DFT results

CsVOCl4 (C2)
functional: PET-OMAD-S (machine-learned potential)
bulk elastic modulus: 8 GPa

LaO2 (P-1)
functional: r²SCAN
cell volume per atom: 16.2 Å^3/atom

AgCu₂AsTe₄ (No. 121)
functional: PET-OMAD-S (machine-learned potential)
elastic constant C44: 19.71 GPa
VRH Poisson's ratio: 0.370
longitudinal sound velocity v_l (polycrystalline): 3.442 km s⁻¹
transverse elastic wave velocity in the polycrystal: 1.564 km s⁻¹
elastic-constant Debye temperature T_D: 173.9 K

C40 CrSi₂, -3% biaxial strain in the (0001) plane
functional: GGA-PBEsol
cell volume per atom: 11.1 Å^3/atom
experimental value: unstrained CrSi2 (P6422): volume = 12.02 Å³/atom (diffraction)

ScGaN2 (C2/m)
functional: MACE-MPA-0 (machine-learned potential)
ΔE_f: -0.96 eV atom⁻¹

La₂Y₂PSbBi₂ (No. 10)
functional: HSE
cell volume per atom: 31.2 Å^3/atom

Co₂Fe₃ (No. 12), +1.2% biaxial strain in the (001) plane
functional: optB88-vdW
calculated bandgap energy: 0.00 eV

Cr₄Mg (No. 87)
functional: MACE-MPA-0 (machine-learned potential)
elastic constant C44: 49.06 GPa
VRH Poisson's ratio: 0.293
longitudinal sound velocity v_l (polycrystalline): 5.906 km s⁻¹
transverse elastic wave velocity in the polycrystal: 3.195 km s⁻¹
elastic-constant Debye temperature T_D: 450.7 K

Li₂H₄O₂BrI (No. 25), -1% uniaxial strain along [001]
functional: r2SCAN+D3(BJ)
ε(0): 12.2

In₂GaAlAs₄ (No. 25)
functional: GGA-PBEsol
ΔE_f: -0.26 eV atom⁻¹

beta-HgS (F-43m), +0.5% uniaxial strain along [001]
functional: GGA-PBEsol
lowest zone-center optical phonon frequency (negative if imaginary): 174.9 cm^-1

LaSc5O9 (Cm), -1.6% uniaxial strain along [010]
functional: SevenNet-l3i5 (machine-learned potential)
cell volume per atom: 12.2 Å^3/atom